Calculated properties

| formula | space group | system | method | volume [Å³/atom] | measured |
|---|---|---|---|---|---|
| Cu$_2$NiCo | Imm2 | - | EAM (force field) | 11.5 | - |
| NbTiPb$_2$O$_6$ | P4/mmm | - | SevenNet-l3i5 (machine-learned potential) | 13.2 | - |
| NbTi$_4$Zr$_2$N$_7$ | R$\bar{3}$m | at 6 gigapascals | LDA | 9.8 | - |
| YSeH | P$\bar{6}$m2 | biaxially strained by +1.5% in the (0001) plane | revPBE | 17.4 | - |
| CoRu$_3$ | P$\bar{6}$m2 | biaxially strained by +2% in the (0001) plane | PBEsol | 13.0 | - |
| sulvanite NbCu$_3$S$_4$ | - | - | r²SCAN | 20.6 | volume 20.80 Å³/atom (294 K, diffraction) |
| Sr3Ni4Ga4 | I-43m | - | PBE | 19.9 | - |
| Cd3SeTe2 | C222 | -4.5% biaxial strain in the (100) plane | PBE | 28.8 | - |
| GaOs$_3$ | Fm$\bar{3}$m | - | PET-OMat-S (machine-learned potential) | 14.6 | - |
| zinc-blende CdS | - | - | PBE | 26.2 | volume 24.81 Å³/atom (diffraction) |
| NiSiC | F$\bar{4}$3m | - | PBEsol | 10.4 | - |
| PbTaSbO6 | F-43m | - | PBEsol | 13.7 | - |
| GaCuI$_4$ | P2/m | at 6 gigapascals | PBE+D3(BJ) | 26.0 | GaCuI4 (I-4) at ambient pressure: volume 35.91 Å³/atom (diffraction) |
| PdFeMn | Cm | - | PBE | 13.2 | - |
| Ge$_2$SiC | P$\bar{6}$m2 | - | rev-vdW-DF2 | 21.6 | - |
| In$_3$Au$_2$Sb | R3m | biaxially strained by +1% in the (0001) plane | PBEsol | 24.1 | - |
| GeBi$_4$Te$_7$ | P$\bar{3}$m1 | biaxially strained by +3% in the (0001) plane | GFN1-xTB (tight binding) | 29.3 | - |
| Al$_7$Cu$_3$Co$_4$ | P3m1 | under uniaxial strain of +0.8% in the [11$\bar{2}$0] direction | MACE-MPA-0 (machine-learned potential) | 13.1 | - |
| ordered InSb$_{0.25}$P$_{0.75}$ | P$\bar{4}$3m | - | LDA | 26.9 | - |
| Cu | Fm-3m | +2% uniaxial strain along [111] | PET-OMat-S (machine-learned potential) | 11.9 | unstrained Cu (Fm-3m): volume 11.49 Å³/atom (180 K, diffraction) |
| HfTiC2 | P4/mmm | - | PBE | 11.5 | - |
| ZnMnO3 | R-3 | - | PBEsol | 9.7 | - |
| rock-salt LuS | - | - | PBE | 19.4 | volume 19.12 Å³/atom (diffraction) |
| InGaAl2P4 | R3m | -0.75% biaxial strain in the (10-10) plane | PBE+D3 | 21.9 | - |
| GaP | R$\bar{3}$m | biaxially strained by +3.6% in the (0001) plane | GFN1-xTB (tight binding) | 24.8 | unstrained GaP (F-43m): volume 20.24 Å³/atom (diffraction) |
| FeCoMnNi | Pmmm | +1% uniaxial strain along [100] | PET-OMat-S (machine-learned potential) | 10.9 | - |
| SnZnPAs | Pmm2 | under uniaxial strain of +0.5% in the [010] direction | PBE | 24.8 | - |
| HfZrTi2O8 | Cmm2 | -1% uniaxial strain along [100] | PET-MAD-S 1.6 (machine-learned potential) | 11.5 | - |
| B$_6$N$_5$Sb | P$\bar{6}$2m | - | LDA | 10.5 | - |
| ZrSi$_3$C$_2$Ge$_2$ | Cmm2 | - | PBE | 16.5 | - |
| Mn$_2$OS | P2$_1$/m | biaxially strained by -0.8% in the (100) plane | PBEsol | 13.1 | - |
| SnGaN$_2$ | R$\bar{3}$m | at 7.5 gigapascals | LDA+SOC | 11.1 | - |